Computed values

When a neutral Pb vacancy defect in PbGeO3 (space group R3c) (30-atom supercell, referenced to the pure elements) is calculated with PET-OMat-S (machine-learned potential), the E_f is 3.51 eV.
When a (1 1 0)-oriented L21 VMn2Al surface (8.2 Å thick film) is calculated with SevenNet-0 (machine-learned potential), the specific surface energy is 2.24 J m-2.
When a Ge-on-Ga substitution in GaAl2P3 (space group P3m1) (with 25% germanium) is calculated with PBE (remark: doubtful), the net μ_spin per cell is 0.444 μ_B and the largest atomic spin magnetic moment is 0.051 μ_B.
When a (0 1 0)-oriented SnSi2Ge3 surface (space group Imm2) (slab thickness 12.1 Å, H-passivated) is calculated with AM05 (remark: doubtful: it includes the strain energy of another functional's geometry), the surface energy γ relative to the bulk crystal and gas-phase H2 is 0.175 J m-2.
We ran PBEsol+D3 on Ba4SeS3 (space group Pm-3m) and found that its bulk modulus B is 46 GPa.
We ran revPBE on a (0 0 1)-oriented rutile MoO2 surface (space group P42/mnm) (6.7 Å thick film) and found that its electron work function is 3.72 eV. In the lab, MoO2 (P21/c) shows a work function of 5.9 eV (photoemission spectroscopy).
When a neutral Al-on-Y antisite in YAl2Ge2 (space group P-3m1) (30-atom supercell, referenced to the pure elements) is calculated with AM05 (remark: doubtful: it includes the strain energy of another functional's geometry), the E_f is 2.93 eV.
We ran PET-MAD-S 1.6 (machine-learned potential) on NbAs (space group I41md) and found that its atomic volume is 17.6 Å³ per atom. Experiment gives NbAs (I41md) a volume of 17.39 Å³/atom (diffraction).
We ran PBE on a Bi-on-Te substitution in AgAlTe2 (space group R-3m) (1/14 substitution) and found that its near-Fermi-level density of states (DOS, window half-width ≈ 0.4 eV) is 0.372 states/eV per atom.
We ran PET-OMat-S (machine-learned potential) on Al substituting for Zn (site 1 of 2) in CdZn2In2O6 (space group R3m) (1 in 8) and found that its substitutional energy is -3.71 eV.
We ran PBEsol on a (110)-oriented film of WSi2 (~9 Å thick, outermost W replaced by Mo) and found that its mean distance to the closest neighbouring atom is 2.529 angstrom, its thickness between the outermost atoms is 6.821 angstrom and its nearest-neighbour distance from a substitution site to the rest of the slab is 2.498 angstrom.
We ran r2SCAN on a (1 0 0)-oriented TaMoN surface (space group P4/nmm) (6.2 Å thick film) and found that its electron work function is 3.84 eV.